Computed values

Rb8Br3Cl4 (space group C2/m, No. 12) / DFT-HSE06 / calculated E_g (direct): 0.84 eV
wurtzite AgI, based on the r²SCAN-rVV10 crystal structure / G0W0@r²SCAN, plus r²SCAN's shift by spin-orbit coupling / calculated E_g (direct): 2.92 eV; vs experiment: band gap 2.8 eV
Ba(O2)3 (space group C2/c, No. 15) / GW (G0W0@r²SCAN) / calculated E_g (direct): 1.61 eV / calculated band gap in the presence of spin-orbit coupling: 1.57 eV / magnitude of the valence-band-edge exchange splitting: 0.88 eV / separation of the spin-resolved conduction band edges E_c↑ and E_c↓: 4.24 eV / QP weight at the VBM: 0.53 / spectral weight of the quasiparticle peak at the CBM: 0.48
AmO2 (space group Fm-3m) / DFT-HSE06 / calculated E_g (direct): 1.24 eV
Bi2Cu2O2TeS (space group P4mm, No. 99) / GW (G0W0@HSE06) / calculated E_g (direct): 1.04 eV / calculated band gap in the presence of spin-orbit coupling: 0.53 eV / calculated direct band gap with SOC: 0.65 eV
L21 Fe2TiSi / GW (G0W0@r²SCAN) / calculated E_g (direct): 0.75 eV; vs experiment: Fe2TiSi (full Heusler L2_1, Fm-3m): band gap 0.4 eV (film, 300 K, optical absorption)
Ag2HgSnS4 (silver mercury tin sulfide) (space group I-42m, No. 121) / GW (G0W0@HSE06) / calculated E_g (direct): 1.36 eV / calculated band gap in the presence of spin-orbit coupling: 1.32 eV / calculated direct band gap with SOC: 1.32 eV; vs experiment: Ag2HgSnS4 (orthorhombic): band gap 1.38 eV (298 K); Ag2HgSnS4 (wurtzite-stannite, Pmn21): band gap 1.32 eV
Rb3Ce3TiS8 (rubidium cerium titanium sulfide) (space group R-3m, No. 166) / DFT-HSE06 / calculated E_g (direct): 2.06 eV
SrYCuSe3 (strontium yttrium copper selenide) (space group Cmcm, No. 63) / GW (G0W0@r²SCAN) / calculated E_g (direct): 2.54 eV / calculated band gap in the presence of spin-orbit coupling: 2.25 eV / calculated direct band gap with SOC: 2.49 eV
(BixAs1−x)2Te3 (x = 0.1) (space group R-3m, No. 166), randomly mixed alloy / DFT-HSE06 / calculated E_g (direct): 0.80 eV
CdZn2O3 (cadmium zinc oxide) (space group Cc, No. 9) / GW (G0W0@r²SCAN) / calculated E_g (direct): 1.96 eV / calculated band gap in the presence of spin-orbit coupling: 1.94 eV / calculated direct band gap with SOC: 1.94 eV
Ruddlesden–Popper Sr3Ti2O7, single point on the r2SCAN geometry / G0W0@r²SCAN / calculated E_g (direct): 3.98 eV
La2Ag2Ti3O10 (space group I4/mmm) / GW (G0W0@r²SCAN) / calculated E_g (direct): 3.93 eV / calculated band gap in the presence of spin-orbit coupling: 3.69 eV / calculated direct band gap with SOC: 3.84 eV
YbSbO3 (space group R-3, No. 148) / DFT-HSE06 / calculated E_g (direct): 3.29 eV
CrVS3 (chromium vanadium sulfide) (space group P21/m, No. 11) / DFT-HSE06 / calculated E_g (direct): 1.40 eV
Ag2GeS3 (space group Cmc21, No. 36) / GW (G0W0@r²SCAN) / calculated E_g (direct): 1.99 eV / calculated band gap in the presence of spin-orbit coupling: 1.88 eV / calculated direct band gap with SOC: 1.95 eV; vs experiment: smallest direct gap 2.13 eV (powder, UV-vis diffuse reflectance), band gap 2.04 eV (powder, UV-vis diffuse reflectance)
KLuFeS3 (potassium lutetium iron sulfide) (space group Cm, No. 8) / DFT-HSE06 / calculated E_g (direct): 1.87 eV
Tl2NpS2Cl2 (space group C2/m, No. 12) / r²SCAN+rVV10 / calculated E_g (direct): 1.48 eV / calculated band gap in the presence of spin-orbit coupling: 1.33 eV
Ag8SnSe6 (silver tin selenide) (space group Pmn21, No. 31), single point on the r2SCAN geometry / G0W0@r²SCAN, plus r²SCAN's shift by spin-orbit coupling (remark: it relaxed far from the starting structure) / calculated E_g (direct): 0.88 eV; vs experiment: band gap 0.8 eV (powder, optical absorption)
CsCu2I3 (cesium copper iodide) (space group Cmcm, No. 63), based on the r²SCAN-rVV10 crystal structure / G0W0@r²SCAN, plus r²SCAN's shift by spin-orbit coupling / calculated E_g (direct): 3.73 eV
RbCoF3 (space group Cmcm) / DFT-HSE06 / calculated E_g (direct): 4.99 eV
Ba3Cu2Zn2As4 (barium copper zinc arsenide) (space group P-3m1, No. 164) / GW (G0W0@HSE06) / calculated E_g (direct): 0.65 eV
BiMnO3 (space group C2/c) / HSEsol / calculated E_g (direct): 2.07 eV; vs experiment: band gap 0.9 eV (monoclinic distorted perovskite, powder, soft X-ray emission and absorption)
LaCuO3 (lanthanum copper oxide) (space group Ama2, No. 40) / GW (G0W0@r²SCAN) / calculated E_g (direct): 2.38 eV / QP weight at the VBM: 0.69 / spectral weight of the quasiparticle peak at the CBM: 0.69 / calculated band gap in the presence of spin-orbit coupling: 2.17 eV / calculated direct band gap with SOC: 2.36 eV